LDA gives Ti2Zn3Sb4 [P-43m] (at 1 GPa) a total magnetic moment per atom of 0.2 μB/atom.
GGA-PBE gives Pb2NiMoO6 [Fm-3m] a total magnetic moment per atom of 0.2 μB/atom.
r²SCAN predicts that Na2Cr2MnO7 [P-421m] has a total magnetic moment per atom of 0.6 μB/atom.
LDA gives rhombohedral bismuth iron oxide (+1% strain applied along the [0001] axis) (remark: not the ground state) a total magnetic moment per atom of 0.8 μB/atom. Experiment gives BiFeO3 (perovskite) a saturation moment per atom of 0.01 μB (in a saturating field, 5 K, weak ferromagnetism of canted antiferromagnet, epitaxial film, SQUID magnetometry).
rev-vdW-DF2 predicts that MoReS4 [P-6m2] (at 2 GPa) has a total magnetic moment per atom of 0.0 μB/atom.
GGA-PBE gives niobium nickel phosphide (Nb5Ni4P4) [No. 87] a total magnetic moment per atom of 0.0 μB/atom.
GGA-PBE gives manganese aluminium boride MAB phase [No. 65] (-2.4% strain applied along the [100] axis) a total magnetic moment per atom of 0.2 μB/atom.
GGA-PBEsol predicts that L10 FeNi [P4/mmm] (at 10 GPa) has a total magnetic moment per atom of 1.6 μB/atom. Experimentally, Fe0.5Ni0.5 (alloy, Fm-3m) at ambient pressure has a saturation moment per atom of 1.65 μB (magnetisation).
GGA-PBEsol gives chromium monoselenide [No. 194] (remark: not the ground state) a total magnetic moment per atom of 1.6 μB/atom.
GGA-PBE predicts that molybdenum chromium boride (MoCrB4) [No. 191] has a total magnetic moment per atom of 0.0 μB/atom.
r²SCAN predicts that Cu2FeTiSe4 [I-42m] has a total magnetic moment per atom of 0.0 μB/atom.
rev-vdW-DF2 gives Cr4OSe3Cl4 [No. 25] (in the Cr4OS3Cl4 lattice) a total magnetic moment per atom of 1.0 μB/atom.
GGA-PBE predicts that zirconium molybdenum titanium oxide (ZrMoTi2O8) [No. 21] has a total magnetic moment per atom of 0.2 μB/atom.
optB88-vdW gives iron thiophosphate [No. 12] ((001) in-plane biaxial strain of +1.2%) (remark: not the ground state) a total magnetic moment per atom of 0.0 μB/atom.
LDA gives CoCu3 [R-3m] a total magnetic moment per atom of 0.4 μB/atom.
r²SCAN gives chromium niobium nitride (CrNbN2) [No. 166] (pressure: 10 GPa) (remark: doubtful: it relaxed to a cell whose proportions differ from the given one's by over 8%) a total magnetic moment per atom of 0.6 μB/atom.
r²SCAN predicts that hcp cobalt metal [No. 194] has a total magnetic moment per atom of 1.8 μB/atom. Experimentally, it has a saturation moment per atom of 1.72 μB (single crystal, Magnetization curves down to 2.4 K).
PBE+U gives Hg3Fe4O6F6 [I-42m] a total magnetic moment per atom of 0.0 μB/atom.
GGA-PBE gives PdNi2 intermetallic [No. 71] a total magnetic moment per atom of 0.6 μB/atom.
r²SCAN predicts that Pd2MnPt3Ni2 intermetallic [No. 65] has a total magnetic moment per atom of 0.8 μB/atom.
WC predicts that molybdenum iron cobalt phosphide (MoFeCo2P2) [No. 189] (+3% strain applied along the [0001] axis) has a total magnetic moment per atom of 0.4 μB/atom.
GGA-PBE predicts that HfTiN2 [P-6m2] (-3% biaxial strain in the (10-10) plane) has a total magnetic moment per atom of 0.1 μB/atom.
rVV10 predicts that TaReS4 [P-6m2] has a total magnetic moment per atom of 0.0 μB/atom.
GGA-PBEsol gives Cu3Co2Ni3 intermetallic [No. 115] a total magnetic moment per atom of 0.6 μB/atom.